DFT results

With DFT-r2SCAN, we obtain for the (1 1 0) surface plane of Ti2CrAg in P4/mmm (film thickness 8.5 Å) a vacuum work function of 4.22 eV. With DFT-HSE06, we obtain for an yttrium dopant on a scandium site (11-fold site) in Sc6RuTe2 in P31m (on 1 of 18 sublattice sites) (remark: doubtful: the cells may differ in a second way, such as a distortion that only some of them made, so their differences needn't come from the stated change) a N(E) within ~0.4 eV of E_F of 0.580 states/eV per atom. Calculations on Hf3Zr3TiN8 in R-3m with HSEsol (remark: doubtful) yield a N(E) within ~0.4 eV of E_F of 0.158 states/eV per atom. With MS-PBEl, we obtain for Sn2Ge2RuP4 in P1 (remark: doubtful: it includes the strain energy of another functional's geometry) a ΔH_mix relative to Ge4RuP4 (P1) and Sn4RuP4 (P1) of 41.89 meV atom⁻¹. Calculations on CaCoNi2Ga4 in R-3m with HSE12s yield a calculated energy band gap of 0.00 eV. Calculations on the (1 1 0) surface plane of Hf5Fe4Cu in P4/mmm (film thickness 8.7 Å) with DFT-r2SCAN (remark: doubtful) yield a degree of spin polarisation around E_F of -24.09 %. When Mn3WO6 (Ni3TeO6-type, R3) is measured, the ordered moment is 4.4 μB (for Mn, 5 K, neutron powder diffraction). With HSE12, we obtain for Mn3WO6 in R-3 (remark: not the ground state) a calculated largest spacing between adjacent energy levels near the Fermi level of 3.281 eV, a calculated E_gap (HOMO-LUMO) of 3.281 eV and a highest spin magnetic moment among all atomic sites of 4.384 Bohr magnetons. With DFT (LDA), we obtain for a chlorine dopant on an oxygen site (next to 1 Ta) in Ta2VO6 in C2/m (on 1 of 24 sublattice sites) a highest spin magnetic moment among all atomic sites of 2.576 Bohr magnetons. With DFT-PBEsol, we obtain for Ta substituting for Y in Mg2Y in I41/amd (1 in 8) a N(E) within ~0.4 eV of E_F of 0.956 states/eV per atom. With DFT-r2SCAN, we obtain for a neutral silicon-on-palladium antisite defect in Ba2Pd6SiP in R-3m (30-atom host supercell) an average outward relaxation of the first-neighbor shell around the defect of -0.162 Å and a maximum displacement of a host atom from its unrelaxed position of 0.295 Å. Calculations on TaV3Ir2Co4 in Amm2 with PET-OMat-S (machine-learned potential) yield an enthalpy of formation of -0.26 eV per atom. With PET-MAD-S 1.6 (machine-learned potential), we obtain for a neutral germanium interstitial in ordered Sn0.4Ge0.6 in I41 (30-atom supercell, Sn-rich conditions) an E_f of 2.65 eV. Calculations on a neutral iridium-on-aluminum antisite defect in Ta2IrAl3 in P63/mmc (36-atom host supercell) with rev-vdW-DF2 yield a N(E) within ~0.4 eV of E_F of 0.561 states/eV per atom. Calculations on the neutral carbon interstitial in Ti5Ru6Al in Immm (24-atom host supercell) with HISS (remark: doubtful: the average over energy may be far from the value at the Fermi level itself, and can even change the other way) yield a N(E) within ~0.4 eV of E_F of 0.179 states/eV per atom. Calculations on the (010) surface of PdCu4 in C2/m (5.5 Å film) with mBEEF (remark: doubtful) yield a vacuum work function of 4.60 eV. Calculations on the (1 0 0) surface plane of AlGa2N3 in Cmc21 (film thickness 9.5 Å) with DFT-r2SCAN yield an IP of 6.11 eV. Calculations on the (1 0 0) surface plane of EuFCl in P4/nmm (film thickness 10.1 Å) with DFT-HSE06 yield a magnetic moment per atom of 2.33 μB per atom. With DFT-HSE06, we obtain for SrPtWO6 in P312 a calculated E_g^dir of 3.529 eV and a directionally averaged hole effective mass (harmonic mean) of 1.480 m_e. Calculations on the (0 1 0) surface plane of Nb2Co3Ag in Ama2 (film thickness 4.1 Å) with DFT-PBEsol yield a calculated energy band gap of 0.00 eV. With DFT-HSE06, we obtain for the (0 1 0) surface plane of V4Ni2P3 in Amm2 (film thickness 20.9 Å) a N(E) within ~0.2 eV of E_F of 0.375 states/eV per atom. With vdW-DF2, we obtain for the (1 0 0) surface plane of ordered Cd0.2Hg0.4Zn0.4Se in Imm2 (film thickness 6.2 Å) a calculated energy band gap of 1.05 eV. With PBEsol+DMFT, we obtain for MgV4O10 in Amm2 a maximum dynamically screened moment of a d shell in the paramagnetic state of 1.019 Bohr magnetons and a max. d-shell μ_inst of 1.623 Bohr magnetons. With PET-OMAD-S (machine-learned potential), we obtain for a neutral vacancy on the silver sublattice (site 1 of 4) in Ag5Al3 in Cm (32-atom supercell, Ag-rich conditions) an E_f of 0.73 eV. Calculations on Ti6Sn2Pt in P-62m with PET-OMat-S (machine-learned potential) yield an enthalpy of formation of -0.44 eV per atom. With DFT-HSE06, we obtain for the (1 1 0) surface plane of WAlO4 in C2/m (film thickness 9.7 Å) a calculated E_g^dir of 2.243 eV. With DFT-PBEsol, we obtain for As substituting for Pt (site 2 of 2) in D022 VPt3 in I4/mmm (1 in 24) (remark: doubtful) a total spin moment m_s of the cell of 5.369 Bohr magnetons. Calculations on Ti2V2Mn in I4/mmm with MACE-MPA-0 (machine-learned potential) yield an elastic modulus C44 of 27.43 GPa and a Poisson's ratio (Voigt–Reuss–Hill average) of 0.359. With DFT-r2SCAN, we obtain for the (10-10) surface plane of EuHgPb in P63mc (film thickness 17.2 Å) (remark: doubtful: the average over energy may be far from the value at the Fermi level itself, and can even change the other way) a N(E) within ~0.2 eV of E_F of 1.121 states/eV per atom and a degree of spin polarisation around E_F of 81.05 %. Experimentally, Cr3C2 (Pnma) has a volume of 9.02 Å³/atom (diffraction). Calculations on chrome carbide in Cmcm with DFT-PBEsol yield an average volume per atom of 8.7 Å^3/atom. Calculations on an yttrium dopant on a magnesium site in magnesium cyanamide in R-3m (on 1 of 16 sublattice sites) with HSE06+SOC yield a maximum magnitude of the site-projected orbital moment of 0.000 Bohr magnetons. Calculations on a neutral vacancy on the nickel sublattice (next to 4 Mn, 2 Ni and 6 Pd) in Mn2CoPd2Ni3 in Pmm2 (relative to the pure elements, supercell of 32 atoms) with SevenNet-l3i5 (machine-learned potential) yield an E_f of 0.59 eV. With DFT-PBEsol, we obtain for the (1 0 0) surface plane of Sc2MoGa5 in I4mm (film thickness 12.3 Å) a vacuum work function of 4.41 eV.